Simulation summary

Compound	Symmetry	Case	experiment	Method	Remark	Result
tungsten rhenium oxide WReO6	P4/mbm	-	-	MACE-MPA-0 (machine-learned potential)	-	volume 13.8 Å³/atom
β-Sn3N4	P63/m	-	-	PET-OMat-S (machine-learned potential)	-	elastic constant C44 17.40 GPa
thiospinel tricobalt tetrasulfide	-	-	-	DFT (PBEsol)	-	density of states within about 0.4 eV of the Fermi level 0.670 states/eV per atom
ruthenium cobalt nickel silicide RuCoNiSi6	Imm2	under biaxial strain of -1% in the (001) plane	-	PET-OMat-S (machine-learned potential)	-	energy relative to the unstrained cell 1.996 meV/atom; mean in-plane stress, positive in tension -2.305 GPa
cesium magnesium fluoride	Pm-3m	-	-	DFT (PBEsol)	-	bulk modulus 72 GPa
hafnium zirconium niobium oxide Hf2ZrNbO8	Pmm2	ε_[001] = +2.4%, uniaxial	-	DFT (PBEsol)	-	energy relative to the unstrained cell 5.050 meV/atom; uniaxial stress, positive in tension 6.472 GPa
NaAsSe2	R-3m	at the lattice parameters of AgAsSe2	NaAsSe2 (Pc): optical gap = 1.87 eV (roughly, from a Tauc plot that assumes a direct gap, at room temperature, by diffuse reflectance, on a powder)	HSE03	-	calculated smallest direct gap 1.632 eV
fluorite titanium dioxide	Fm-3m	-	TiO2 (anatase, I41/amd): smallest direct gap = 3.5 eV	DFT (PBE)	-	calculated smallest direct gap 1.868 eV
calcium rhodium oxide CaRh2O4	Fd-3m	ε_[111] = +3%, uniaxial	-	DFT (PBE)	-	energy relative to the unstrained cell 5.458 meV/atom; uniaxial stress, positive in tension 4.658 GPa
sodium lithium tantalum oxide NaLiTa2O6	R3	-	-	SevenNet-l3i5 (machine-learned potential)	-	volume 12.5 Å³/atom
ZrSiCSn	P3m1	-	-	DFT (PBE)	doubtful	mean Fermi velocity 2.633 10⁵ m/s
hafnium nickel silicide HfNi2Si2	I4/mmm	under 9 GPa	-	DFT (PBEsol)	-	density of states within about 0.2 eV of the Fermi level 0.520 states/eV per atom
LiBS2	P3m1	-2% uniaxial strain along [0001]	-	DFT (LDA)	-	lowest optical phonon at the zone centre (negative if imaginary) 121.1 cm⁻¹; mean electronic relative permittivity 6.377; long-wavelength refractive index (mean over directions) 2.525
CaSeS	Cc	-	-	DFT (LDA)	-	volume 22.2 Å³/atom
wurtzite indium arsenide	P63mc	-	InAs (F-43m): shear modulus = 28 GPa, Young's modulus = 76 GPa (polycrystal)	AM05	doubtful	shear modulus (Hill average) 26.14 GPa; Young's modulus (Hill average) 67.42 GPa; elastic constant C11 91.30 GPa; elastic constant C12 39.60 GPa; elastic constant C13 28.28 GPa; elastic constant C33 105.6 GPa
Li6NBr3	Fm-3m	-	-	GW (G0W0@PBE)	-	calculated smallest direct gap 3.730 eV
LiNaSb2F12	R-3m	-	-	DFT (PBE)	doubtful	hole mass (harmonic mean over directions) 4.529 m_e
intermetallic Hf2ZrAl	Pmm2	-	-	DFT (PBEsol)	-	lattice constant a 3.095 Å; lattice constant b 4.961 Å; lattice constant c 5.293 Å; density 9.709 g/cm³; mean distance to the nearest neighbour 3.013 Å; shortest distance from Zr to its first shell of neighbours 3.021 Å
Ge2Si	I-4m2	under biaxial strain of +2% in the (001) plane	-	DFT (PBEsol)	doubtful: the gap is so narrow that the bands may be crossed or inverted	calculated smallest direct gap 0.124 eV
alpha-germanium selenide	Pnma	under biaxial strain of -2% in the (100) plane	unstrained GeSe (Pnma): volume = 22.57 Å³/atom (diffraction)	DFT (LDA)	-	volume 21.1 Å³/atom
cubic LaFeO3	Pm-3m	at 6 GPa	LaFeO3 (orthorhombic perovskite, Pnma) at ambient pressure: ordered moment = 3.9 μB (for Fe)	DFT (PBE)	doubtful	largest spin moment on one atom 2.389 μB
intermetallic NbW	Cmmm	ε_[010] = -0.75%, uniaxial	-	DFT (PBEsol)	-	lowest optical phonon at the zone centre (negative if imaginary) 165.9 cm⁻¹
AlSrGeH	P3m1	-	-	DFT (PBE)	-	volume 19.8 Å³/atom
chalcopyrite copper indium diselenide	I-42d	ε = +2% along [001], all other strain components zero	unstrained CuInSe2 (chalcopyrite, I-42d): band gap = 1.04 eV	DFT (PBE)	-	calculated band gap 0.00 eV
PbSi3C2Ge2	Cmm2	ε_[001] = -1%, uniaxial	-	GFN1-xTB (tight binding)	-	volume 17.2 Å³/atom
CuAu-ordered GaP0.5As0.5	-	-	-	GFN1-xTB (tight binding)	-	elastic constant C44 39.54 GPa; Poisson's ratio (Hill average) 0.281; Vickers hardness (empirical estimate) 4.867 GPa; longitudinal speed of sound in a polycrystal 4.907 km/s; transverse speed of sound in a polycrystal 2.708 km/s; elastic Debye temperature 315.1 K
Nb2CN	Pmmm	ε_[010] = +1.5%, uniaxial	-	DFT (PBE)	-	density of states within about 0.4 eV of the Fermi level 0.429 states/eV per atom; energy relative to the unstrained cell 3.006 meV/atom; uniaxial stress, positive in tension 5.931 GPa
barium zirconium oxide BaZrO2	R3m	ε_[0001] = -1%, uniaxial	-	DFT (PBE)	-	mean transverse strain 0.140 %
tantalum niobium oxide TaNbO5	P2/m	under biaxial strain of +0.5% in the (100) plane	-	SevenNet-0 (machine-learned potential)	-	volume 12.9 Å³/atom
SrY2Si2	P4mm	-	-	DFT (r2SCAN)	-	calculated smallest direct gap 0.731 eV
monoclinic sodium carbonate	-	under biaxial strain of -1.5% in the (001) plane	-	mBJ	-	mean electron mass 2.98 m_e
GeGaSbTe4	-	sheet	-	rSCAN	doubtful	ionization energy 5.27 eV